## CrB-type YSi
r2SCAN+rVV10 results
volume: 22 Å³ per atom

## monoclinic Pb3BiV3O12 [Cc, No. 9]
r2SCAN meta-GGA results
volume: 17 Å³ per atom

## CeVO4 [I41/amd]
BLYP results
volume: 15 Å³ per atom
experimental value: volume = 14.62 Å³/atom (diffraction)

## monoclinic RbBiGeS4 [P21/c, No. 14]
r2SCAN meta-GGA results
volume: 28 Å³ per atom
experimental value: volume = 27.41 Å³/atom (153 K, diffraction)

## cubic NaBa4Sb3O12 [Im-3m, No. 229]
revPBE results
volume: 15 Å³ per atom
experimental value: volume = 14.18 Å³/atom (298 K, diffraction)

## α-LiZnPO4
B3LYP results
volume: 12 Å³ per atom
experimental value: volume = 11.97 Å³/atom (diffraction)

## Fe2B2O5 [P-1]
rev-vdW-DF2 results
volume: 10 Å³ per atom

## gamma-CuI [F-43m, No. 216], structure from r2SCAN with the rVV10 vdW correction
AFQMC results
remark: in a supercell of 8 atoms, carried to the infinite crystal by the RPA
volume: 28 Å³ per atom
experimental value: volume = 27.74 Å³/atom (diffraction)

## orthorhombic Mg10Si3O14(OH)4 [Pnn2, No. 34]
DFT (PBEsol) results
volume: 9 Å³ per atom
experimental value: volume = 8.94 Å³/atom (diffraction)

## monoclinic Cu6Sn5
LAK results
volume: 19 Å³ per atom
experimental value: volume = 17.78 Å³/atom (diffraction)

## orthorhombic Rb4Ge(P2Se6)2 [Pca21, No. 29]
PBE0 results
volume: 33 Å³ per atom
experimental value: volume = 30.18 Å³/atom (293 K, diffraction)

## B4C [Cm]
MACE-MPA-0 (a learned potential that was trained on PBE), at its own relaxed structure and not DFT's results
volume: 7 Å³ per atom